Crystal & Symmetry & Case & Theory & Remark & Result & observed \\
\hline
Ag3 Cu3 Sn2 & #6 & uniaxially strained by +0.75% along [010] & DFT-LDA & - & d_max from Sn to its first coordination shell 2.994 Å; mean lateral strain ε_lat -0.267 % & - \\
natroxalate (NaCO2) & - & uniaxially strained by -0.5% along [010] & GLLB-SC & doubtful: the differences between the cells may be largely numerical noise or rounding & direction-averaged hole mass mh (harmonic mean) 2.907 m₀ & - \\
ordered Ge0.25Si0.75O2 & #5 & - & WC & - & calculated minimum direct band gap 4.695 eV & - \\
ordered Cd0.5Zn0.5SnO3 & #146 & R3 chemical order, 54% hetero-pairs & GGA-PBEsol & - & B0 130 GPa & - \\
Gd1 In4 Mg8 & #12 & - & PBE+U & - & a 11.85 Å; lattice constant b 10.34 Å; length of lattice vector c 5.793 Å; cell angle beta (conventional cell) 119.1 degrees & - \\
ordered RbBr0.75Cl0.25 & #221 & - & HSEsol & - & calculated minimum direct band gap 5.384 eV & - \\
Al4 Ga1 In2 P7 & #44 & - & GFN1-xTB (tight binding) & - & volume per atom 23 Å^3/atom & - \\
RuNi2Ge & Fm-3m & on the lattice of RuNi2Sn & RPBE & - & density of states within about 0.2 eV of the Fermi energy 1.401 states/eV per atom; average Fermi velocity 2.305 10⁵ m/s; spin polarisation near the Fermi level -44.92 %; largest local magnetic moment (spin contribution) 1.202 Bohr magnetons & - \\
As2 Cd1 Ge1 & #38 & +2% equibiaxial strain in (001) & GGA-PBE & - & d_max from Ge to its first coordination shell 2.725 Å; perpendicular strain ε⊥ along the (001) normal -2.482 % & - \\
Ba2 O6 Pb1 Zr1 & #123 & - & GGA-PBEsol & doubtful: it includes the strain energy of another functional's geometry & enthalpy of formation -2.6 eV/atom & - \\
Al6 Mo1 O12 & #148 & +1.12% [11-20]/[1-100] shear strain & SCAN & doubtful & me* 6.69 m₀ & - \\
ordered Ga0.5Al0.5P0.25As0.75 & #160 & - & PBE+D3(BJ) & doubtful: it includes the strain energy of another functional's geometry & enthalpy of formation -0.4 eV/atom & - \\
alpha-Ga & - & -1% equibiaxial strain in (100) & SevenNet-0 (machine-learned potential) & doubtful: it relaxed to a cell whose proportions differ from the given one's by over 8%; without LO-TO splitting & top zone-centre optical mode 186 cm-1 & unstrained Ga (Cmce): highest zone-centre phonon = 246 cm⁻¹ (Raman scattering) \\
Ge4 Pb1 Se3 Te2 & #160 & - & DFT-LDA & doubtful: the gap is so narrow that the bands may be inverted & direction-averaged hole mass mh (harmonic mean) 0.131 m₀ & - \\
Cd1 Pb1 S2 & #156 & - & DFT-LDA & - & volume per atom 29 Å^3/atom & - \\
Ba3 O9 Ti2 Zr1 & #65 & - & r²SCAN & doubtful: it includes the strain energy of another functional's geometry & enthalpy of formation -3.4 eV/atom & - \\